First-principles data

At the mBJ level, Rb2CaH4 in No. 139 (-2% biaxial strain parallel to (110)) shows a theoretical electronic band gap of 5.3 eV.
At the PBE level, W2Ru in No. 164 shows a theoretical electronic band gap of 0.0 eV.
At the PBEsol level, Hf3ZrO8 in No. 25 (ε = +1% along [001], all other strain components zero) shows a theoretical electronic band gap of 4.4 eV.
At the PBE level, cubic pyrochlore Pb2Nb2O7 (-0.8% biaxial strain parallel to (001)) shows a theoretical electronic band gap of 1.1 eV.
At the PBE0 level, Ge2ScGaS5 in P3m1 shows a theoretical electronic band gap of 1.1 eV.
At the TPSS level, AgIn3 in Cmmm shows a theoretical electronic band gap of 0.0 eV.
At the r2SCAN+D4 level, Al2B2N3As in R3m shows a theoretical electronic band gap of 0.0 eV.
At the PBE0@PBE level, InAlO3 in No. 167 (using the YAlO3 cell parameters) shows a theoretical electronic band gap of 4.1 eV.
According to SCAN, Hg4SeTe3 in No. 156 (using the Cd4SeTe3 cell parameters) has a theoretical electronic band gap of 0.0 eV.
According to PBEsol+SOC, zincblende gallium(III) antimonide in No. 216 (+1% biaxial strain parallel to (001)) (remark: doubtful: so small a gap may close between the k-points) has a theoretical electronic band gap of 0.0 eV. As measured, unstrained GaSb (F-43m) has a band gap of 0.8 eV (80 K, optical absorption edge).
According to HSE06, YNbO4 in Cmmm has a theoretical electronic band gap of 3.7 eV. Measurements on YNbO4 (C2/c) find a band gap of 4.4 eV (transmittance).
At the LDA level, Nb4AsP3 in No. 5 (+1.5% shear, axes [001] and [010]) shows a theoretical electronic band gap of 0.0 eV.
At the HSEsol level, Ba3ZrTi2O9 in No. 25 shows a theoretical electronic band gap of 3.5 eV.
According to PBEsol, BWO in No. 41 (+1.6% [001] uniaxial strain) has a theoretical electronic band gap of 2.1 eV.
According to HSE06, LaScSi2O7 in No. 5 (-3% biaxial strain parallel to (001)) has a theoretical electronic band gap of 6.6 eV.
According to r2SCAN+D3(BJ), InGa3SeS3 in No. 156 has a theoretical electronic band gap of 1.6 eV.